DFT results

Calculations on ordered Sn0.25Si0.75O2 (P2/m, No. 10) (-1.5% [001] uniaxial strain) with vdW-DF yield a calculated direct gap Eg,dir of 3.102 eV.

Calculations on MgSeO4 (Cmcm, No. 63) (-1.5% equibiaxial strain in (001)) with DFT (PBE) yield a lattice parameter a of 5.417 Å, a lattice parameter b of 8.217 Å, a c of 6.752 Å, a density of 3.697 g/cc, an average distance from each atom to its closest neighbor of 1.725 Å and a smallest first-neighbour distance of magnesium of 2.033 Å.

With DFT-LDA, we obtain for Au4InBi (R3, No. 146) (under uniaxial strain of +3% in the [0001] direction, other dimensions fixed) an axial stress under uniaxial loading (tensile positive) of 4.188 GPa.

With DFT (PBE), we obtain for BaCaTi2O6 (P4/mmm) (+0.75% biaxial strain in the (001) plane) an electron effective mass m* of 0.56 m₀.

Calculations on anatase TiO2 (I41/amd, No. 141) (under biaxial strain of +1.5% in the (001) plane, other dimensions fixed) with Buckingham (force field) yield an E(ε) − E(0) of 7.914 meV/atom and an average of the two in-plane principal stresses (tension taken as positive) of 7.116 GPa.

Calculations on AgBiGe2P4 (I-4, No. 82) (+1% equibiaxial strain in (001)) with DFT (PBE) yield a DOS within ~0.2 eV of EF of 0.142 states/eV per atom, an E(ε) − E(0) of 0.827 meV/atom and an average of the two in-plane principal stresses (tension taken as positive) of 0.556 GPa.

Calculations on Al3PAsSb (P3m1, No. 156) (under an applied pressure of 8 GPa) with PET-MAD-S 1.6 (machine-learned potential) (remark: without LO-TO splitting) yield a highest Γ-point phonon frequency of 466 1/cm.

Calculations on L11 NiCu with DFT (PBEsol) yield a magnetic moment per atom of 0.09 Bohr magnetons per atom.

Calculations on NbWCo4 (F-43m, No. 216) with DFT (PBEsol) yield a density of 11.92 g/cc, an average distance from each atom to its closest neighbor of 2.458 Å, a lattice parameter a of 6.586 Å and an average distance from the Nb site to its 16 nearest neighbors of 2.761 Å.

Calculations on Li2NbAsO6 (R3) (+3% uniaxial strain along [0001]) with DFT (PBEsol) yield an electron effective mass m* of 1.06 m₀.

Calculations on TiSi3O8 (P2/m, No. 10) with DFT (PBE) yield a density of 4.146 g/cc, an average distance from each atom to its closest neighbor of 1.811 Å, a lattice parameter a of 4.337 Å, a lattice parameter b of 2.746 Å, a c of 8.747 Å and an angle between the a and c axes of the conventional cell of 90.10 deg.

With r2SCAN meta-GGA, we obtain for rutile HfO2 (P42/mnm, No. 136) a bulk modulus K of 235 GPa. When HfO2 (PbCl2 type, Pnma) is measured, the bulk modulus is 340 GPa.

Calculations on BaPbAl4Te8 (P422, No. 89) (-1.5% equibiaxial strain in (001)) with DFT (PBE) yield a lattice parameter a of 8.338 Å, a c of 6.795 Å, a density of 5.179 g/cc, an average distance from each atom to its closest neighbor of 2.777 Å, a smallest first-neighbour distance of aluminum of 2.652 Å and a maximum first-shell bond length around aluminum of 2.661 Å.

With r2SCAN meta-GGA, we obtain for In2AlN2As (P3m1, No. 156) (remark: without LO-TO splitting) a highest Γ-point phonon frequency of 629 1/cm.

Calculations on B2 ZrRu (Pm-3m) with SevenNet-0 (machine-learned potential) yield a cell volume per atom of 17.7 Å3/atom. In experiments on it, the volume is 17.21 Å³/atom (diffraction).

Calculations on CdSnS2 (P4mm) (at 2 GPa) with SCAN (remark: doubtful) yield a DOS within ~0.2 eV of EF of 0.140 states/eV per atom.

Calculations on HgTe (Fm-3m, No. 225) (at the lattice parameters of PbTe) with HSE03 yield a calculated band gap of 0.00 eV. Experimentally, unstrained HgTe (F-43m) has a band gap of 0.0 eV (300 K).

Calculations on GeC (P3m1, No. 156) with PBEsol+D3 yield a calculated band gap of 1.83 eV.

Calculations on Bi4NI (P3m1, No. 156) with DFT-LDA yield a cell volume per atom of 27.7 Å3/atom.

Calculations on ordered Ga0.5Al0.5As0.25P0.75 (Fmm2, No. 42) (under uniaxial strain of +2% in the [010] direction, other dimensions fixed) with HSE06@PBE yield a calculated direct gap Eg,dir of 2.062 eV.

Calculations on MnPt3O8 (C2/m) (-1.5% biaxial strain in the (001) plane) with DFT (PBE) yield a magnetic moment per atom of 0.25 Bohr magnetons per atom.

With vdW-DF-C09, we obtain for Mo2Fe (Fmmm) (+2% uniaxial strain along [001]) a DOS within ~0.2 eV of EF of 0.689 states/eV per atom, a mean Fermi velocity ⟨vF⟩ of 5.274 10⁵ m/s, a spin polarization near the Fermi level of 7.34 % and a largest atomic spin magnetic moment of 2.260 Bohr magnetons.

Calculations on MgPd3 (Cmmm) with PET-OMAD-S (machine-learned potential) yield a heat of formation of -0.44 eV/atom.

With DFT (PBEsol), we obtain for Cd3SbAs (Cmme, No. 67) (under an applied pressure of 4.5 GPa) a maximum first-shell bond length around cadmium of 3.674 Å and a dilatation ΔV/V of -10.46 %.

Calculations on GeCSe4 (C2/m, No. 12) (under an applied pressure of 3 GPa) with PET-OMat-S (machine-learned potential) yield a cell volume per atom of 23.4 Å3/atom.

With PET-OMat-S (machine-learned potential), we obtain for AlBNP (P3m1, No. 156) a heat of formation of -0.77 eV/atom.

With DFT (PBEsol), we obtain for Pb4SnS3Se2 (I4mm) (+1% uniaxial strain along [100]) a cell volume per atom of 26.4 Å3/atom.

Calculations on K2TaNbO6 (P4/mmm) with SevenNet-0 (machine-learned potential) yield a lowest Γ-point phonon frequency excluding acoustic modes (imaginary reported as negative) of -169.2 1/cm.

Calculations on TaNbO4 (Pmmm) (+1% uniaxial strain along [010]) with TPSS yield a calculated band gap of 0.00 eV.

With DFT (PBEsol), we obtain for L12 YIn3 a cell volume per atom of 23.8 Å3/atom. Experimentally, YIn3 (Pm-3m) has a volume of 24.33 Å³/atom (diffraction).

With B3LYP, we obtain for TiGeO4 (Cmmm, No. 65) (+2% equibiaxial strain in (100)) a calculated direct gap Eg,dir of 2.903 eV.

Calculations on HfZrN2O (Cm, No. 8) (under biaxial strain of +4.5% in the (010) plane, other dimensions fixed) with DFT-LDA yield a hole effective mass (harmonic mean over directions) of 1.043 m₀.